First-principles data

## TiMn2Ir5C2 (P4/mbm)
PBE results
a-axis length: 9.459 angstrom
cell length c: 2.959 angstrom

## GeBi₂Se₂Te₂ (#44)
PBE results
remark: doubtful: it includes the strain energy of another functional's geometry
formation energy per atom: -0.13 eV atom⁻¹

## ordered SrHf₀.₅Zr₀.₅O₃ (#123)
TPSS results
theoretical lowest direct bandgap: 3.897 eV

## antiperovskite Sc3BIn (Pm-3m)
r2SCAN results
V/N: 20.6 Å3/atom
experimental value: volume = 18.96 Å³/atom (diffraction)

## Mg₂Cd₄S₃Te₃ (#156)
PET-OMat-S (machine-learned potential) results
remark: without LO-TO splitting
highest-frequency Γ mode without LO–TO splitting: 293 1/cm

## AuO2 (Fmmm)
LDA results
remark: doubtful: it relaxed to a cell whose proportions differ from the given one's by over 8%
average DOS within approximately ±0.2 eV of the Fermi level: 0.939 states/eV per atom
average electron speed at the Fermi level: 2.337 10⁵ m/s

## delta-MoN (#186), +2.25% biaxial strain in the (0001) plane
PBE results
theoretical band-gap energy: 0.00 eV
experimental value: unstrained MoN (P63mc): band gap = 0 eV (a metal, no gap)

## Ni₃Cu (#139), +3% uniaxial strain along [110], other dimensions held
PBE results
average DOS within approximately ±0.2 eV of the Fermi level: 1.269 states/eV per atom
average electron speed at the Fermi level: 2.067 10⁵ m/s
spin polarization near EF: -68.97 %
highest spin magnetic moment among all atomic sites: 0.575 μB
strain energy Es: 8.522 meV per atom
uniaxial stress (tension positive): 7.878 GPa